{"compound": "CaCdAsCl", "space_group": "R-3m, rhombohedral", "method": "PET-OMAD-S+D3(BJ) (machine-learned potential)", "elastic constant C44 [GPa]": 32.31, "polycrystalline Poisson's ratio ν (Hill average)": 0.286}
{"compound": "Sr2MgS3", "space_group": "P-3m1, trigonal", "method": "PET-MAD-S 1.6 (machine-learned potential)", "elastic constant C44 [GPa]": 42.26, "polycrystalline Poisson's ratio ν (Hill average)": 0.255, "polycrystalline longitudinal sound velocity [km s⁻¹]": 5.534, "S-wave velocity of the polycrystalline material [km s⁻¹]": 3.175, "Debye temperature derived from elastic moduli [K]": 363.9}
{"compound": "Ga4AlP3As2", "space_group": "Imm2", "method": "LDA", "theoretical energy gap [eV]": 1.26}
{"compound": "NbVMo", "space_group": "P3m1, trigonal", "method": "SevenNet-l3i5 (machine-learned potential)", "G_VRH [GPa]": 31.72, "modulus of elasticity (Hill average) [GPa]": 90.55, "elastic constant C11 [GPa]": 261.0, "elastic constant C12 [GPa]": 202.2, "elastic constant C13 [GPa]": 171.8, "elastic constant C33 [GPa]": 259.9, "experiment": "NbVMo (alloy, Im-3m): shear modulus = 61.1 GPa (Hill average of constants from in-situ neutron diffraction), Young's modulus = 167.9 GPa (Hill average of constants from in-situ neutron diffraction)"}
{"compound": "Sr2Nb2O7", "space_group": "C2/m", "method": "HSE06", "theoretical energy gap [eV]": 5.68, "experiment": "Sr2Nb2O7 ((110) layered perovskite, Cmc21): band gap = 4.1 eV"}
{"compound": "Ta2SiC", "space_group": "Immm", "method": "r²SCAN", "wavenumber of the lowest-lying optical phonon at the Brillouin zone centre (negative if imaginary) [cm⁻¹]": 81.75}
{"compound": "TiSSe", "space_group": "Pnma, orthorhombic", "method": "r²SCAN", "heat of formation [eV per atom]": -1.30}
{"compound": "MgCdZn3O5", "space_group": "Imm2", "method": "r²SCAN", "electron effective mass [mₑ]": 0.21}
{"compound": "Hg2MgZn3S6", "space_group": "Cm, monoclinic", "method": "MACE-MPA-0 (machine-learned potential)", "G_VRH [GPa]": 22.11, "modulus of elasticity (Hill average) [GPa]": 59.01, "maximum phonon frequency at Γ (simulation cell) [cm⁻¹]": 322.7, "mixing enthalpy with respect to R3m HgZn2S3 and R3m HgMg2S3 [meV per atom]": 2.639, "polycrystalline Poisson's ratio ν (Hill average)": 0.335, "polycrystalline longitudinal sound velocity [km s⁻¹]": 4.252}
{"compound": "HfAgZn2", "space_group": "Fm-3m, cubic", "method": "PBEsol+SOC", "elastic constant C44 [GPa]": 62.65, "polycrystalline Poisson's ratio ν (Hill average)": 0.351, "polycrystalline longitudinal sound velocity [km s⁻¹]": 4.043, "S-wave velocity of the polycrystalline material [km s⁻¹]": 1.938, "Debye temperature derived from elastic moduli [K]": 257.5}
{"compound": "Ga2At3", "space_group": "I41/amd", "method": "PBEsol", "volume per atom [Å³/atom]": 34.8}
{"compound": "Ba3Li2Zn", "space_group": "P4/mmm, tetragonal", "method": "optB86b-vdW", "N(E) within ~0.2 eV of EF [states/eV per atom]": 1.165}
{"compound": "TiVWCo", "space_group": "Imm2, orthorhombic", "method": "r2SCAN+rVV10", "N(E) within ~0.4 eV of EF [states/eV per atom]": 0.655}
{"compound": "K2CaCdBi2", "space_group": "P-4m2, tetragonal", "method": "PBEsol", "wavenumber of the lowest-lying optical phonon at the Brillouin zone centre (negative if imaginary) [cm⁻¹]": 54.96, "mean phonon thermal conductivity κph at a temperature of 300 K [W/mK]": 1.141, "κ_lat ⊥ c at 300 K [W/mK]": 1.398, "κL along the c axis at 300 K [W/mK]": 0.626, "average κL at 300 K (isotopically pure) [W/mK]": 1.145}
{"compound": "Cu2InAlO4", "space_group": "C2/m", "method": "PBEsol", "remark": "doubtful", "orientationally averaged effective hole mass (harmonic average) [mₑ]": 3.113}
{"compound": "HfSeH2", "space_group": "R3m, rhombohedral", "method": "PBEsol", "remark": "doubtful", "orientationally averaged effective hole mass (harmonic average) [mₑ]": 0.062}
{"compound": "Ba6NaCd2In3", "space_group": "Immm, orthorhombic", "system": "+2% biaxial strain parallel to (010), zero out-of-plane strain", "method": "r²SCAN", "mean nearest-neighbour distance [angstrom]": 3.714, "distance from sodium to the closest atom in its first coordination shell [angstrom]": 3.836, "maximum first-shell bond length around sodium [angstrom]": 4.304}
{"compound": "RaSr2Se3", "space_group": "P-3m1, trigonal", "system": "+2% biaxial strain parallel to (11-20), zero out-of-plane strain", "method": "r²SCAN", "remark": "without LO-TO splitting", "maximum zone-center phonon frequency (no LO-TO splitting) [cm⁻¹]": 172}
{"compound": "Sr2CaSbBrCl2", "space_group": "P4/mmm, tetragonal", "method": "r²SCAN", "remark": "doubtful: the cell and its end members may not have kept one structure", "mixing enthalpy with respect to P4/mmm Sr2CaSbBr3 and P4/mmm Sr2CaSbCl3 [meV per atom]": 0.847}
{"compound": "CaSiTeO6", "space_group": "P-6c2", "system": "+4.5% uniaxial strain along [0001], other dimensions held", "method": "revM06", "theoretical minimum direct energy gap [eV]": 7.586}
{"compound": "SrIr2Zn", "space_group": "R-3m", "method": "r²SCAN", "heat of formation [eV per atom]": -0.31}
{"compound": "VWPd2", "space_group": "Cmmm", "method": "PBEsol", "remark": "without LO-TO splitting", "maximum zone-center phonon frequency (no LO-TO splitting) [cm⁻¹]": 256}
{"compound": "Ba2CoSi", "space_group": "R3m, rhombohedral", "method": "vdW-DF-cx", "theoretical energy gap [eV]": 0.00}
{"compound": "SrIr2As2", "space_group": "I4/mmm", "system": "on the lattice of SrNi2As2", "method": "TPSS", "N(E) within ~0.2 eV of EF [states/eV per atom]": 0.643}